Calculated properties

| Formula | Symmetry | Case | Theory | Remark | Volume [Å^3/atom] | experimental value |
|---|---|---|---|---|---|---|
| tetragonal PbGeSi14 | P-42m | [001] axis strained uniaxially by +1.6% | GFN1-xTB (tight binding) | - | 23.3 | - |
| monoclinic Ga8P3As2Sb3 | Pm | biaxial ε∥ = +1.2%, (100) plane | LDA | - | 23.8 | - |
| orthorhombic CaCuOTe | Pmmm | - | MACE-MPA-0 (machine-learned potential) | - | 23.1 | - |
| tetragonal Pb2ZrNbO6 | P4mm | - | PBE | - | 14.5 | - |
| monoclinic Zr2TiSnS8 | C2/m | biaxial ε∥ = +1.6%, (100) plane | LDA | - | 21.4 | - |
| zinc-blende GaSb | F-43m | - | RPBE | - | 30.9 | - |
| monoclinic CdZnNb2O7 | C2 | - | MACE-MPA-0+D3(BJ) (machine-learned potential) | - | 14.6 | - |
| cubic FePd | Pm-3m | - | PBE | not the ground state | 14.3 | - |
| β-brass (CuZn) | Pm-3m | - | PET-OMat-S (machine-learned potential) | - | 13.0 | volume = 12.77 Å³/atom (diffraction) |
| orthorhombic Sn2SiGeO8 | Immm | biaxial ε∥ = -0.75%, (001) plane | PET-MAD-S 1.6 (machine-learned potential) | - | 10.1 | - |
| monoclinic Pt3RuGe2Si2 | Pm | - | PBE | - | 15.8 | - |
| beta-ThSi2 | - | - | PBEsol | - | 19.9 | volume = 20.38 Å³/atom (diffraction) |
| trigonal S | P3_221 | - | r2SCAN | doubtful: it relaxed to a cell whose proportions differ from the given one's by over 8% | 27.3 | S (Fddd): volume = 25.52 Å³/atom (diffraction) |
| tetragonal BiCoS3 | P4mm | [001] axis strained uniaxially by +2% | PBEsol | - | 19.4 | - |
| monoclinic W4S5Se3 | Cm | Cm chemical order, 50% hetero-pairs | GFN1-xTB (tight binding) | doubtful: it relaxed to a cell whose proportions differ from the given one's by over 8% | 17.6 | - |
| Cu3S2Se | P-6m2 | -4.5% biaxial strain in the (0001) plane | LDA | - | 15.8 | - |
| Ag3BiO3 | R3c | - | MACE-MPA-0 (machine-learned potential) | - | 18.2 | Ag3BiO3 (I41): volume = 15.83 Å³/atom (diffraction) |
| B20 MnSi | - | - | LDA | - | 10.9 | volume = 11.82 Å³/atom (diffraction) |
| tetragonal Ga2Al3P5 | I-4m2 | - | PBE | - | 20.9 | - |
| cubic NbWCo4 | F-43m | - | PBEsol | - | 11.9 | - |
| monoclinic SrFe2SiO6 | C2 | - | PBE+U | - | 12.6 | - |
| orthorhombic PdNi2 | Immm | - | vdW-DF2 | - | 13.7 | - |
| orthorhombic Ca2SnO4 | Pbam | [001] axis strained uniaxially by -1% | PBE | - | 13.4 | unstrained Ca2SnO4 (Pbam): volume = 13.02 Å³/atom (diffraction) |
| trigonal Ga4TeSe2S | P3m1 | - | LDA | - | 24.3 | - |
| hexagonal ZnTe | P6_3mc | - | LDA | - | 27.1 | volume = 27.59 Å³/atom (diffraction) |
| Cd2Ge | Fm-3m | - | r2SCAN | - | 23.2 | - |
| monoclinic TiNb5C3N3 | Cm | - | PET-MAD-S 1.6 (machine-learned potential) | - | 10.9 | - |
| monoclinic MgCu3O4 | Pm | - | PBEsol | - | 11.1 | - |
| rhombohedral Sc2GaAlN4 | R3m | under 3 GPa pressure | PET-OMat-S (machine-learned potential) | - | 10.2 | - |
| tetragonal TiSeN2S | I-4m2 | - | PBEsol | - | 14.1 | - |
| trigonal Fe2Si | P-3m1 | - | PBE | - | 10.8 | - |
| rhombohedral InAlP2 | R3m | biaxial ε∥ = +1%, (0001) plane | PBE | - | 23.9 | - |